Calculated properties

GGA-PBEsol predicts that a (010) slab of ordered AlP₀.₈As₀.₂ [Cm] (3.9 Å film) has a computed minimum direct band gap of 2.250 eV. HISS+SOC gives the (110) surface of ScNbO4 [C2/m] (7.4 Å film) a computed minimum direct band gap of 6.299 eV. As measured, bulk ScNbO4 (monoclinic wolframite-type, P2/c) has a band gap of 4.8 eV (powder, UV-vis diffuse reflectance). HSE gives a (010) slab of LuO₄Y [Cm] (9.1 Å film) a computed minimum direct band gap of 3.796 eV. HSE predicts that a (010) slab of BaCF [C2/m] (6.5 Å film) has a computed minimum direct band gap of 3.965 eV. r²SCAN predicts that a (101) slab of scheelite-type O₄VY (9.1 Å film) has a computed minimum direct band gap of 3.476 eV. When bulk O4VY (I41/amd) is measured, the band gap is 3.5 eV. HSEsol predicts that a (100) slab of CdMgSSe [Pmn2₁] (8.3 Å film) has a computed minimum direct band gap of 3.193 eV. HISS predicts that a free-standing 2D crystal of Bi₂Ga₂Sb₂Te₉ [C2/m] (1 layer) has a computed minimum direct band gap of 0.915 eV. r²SCAN predicts that Cd₃SeTe₄Zn₂ [R3m] has a computed minimum direct band gap of 0.951 eV.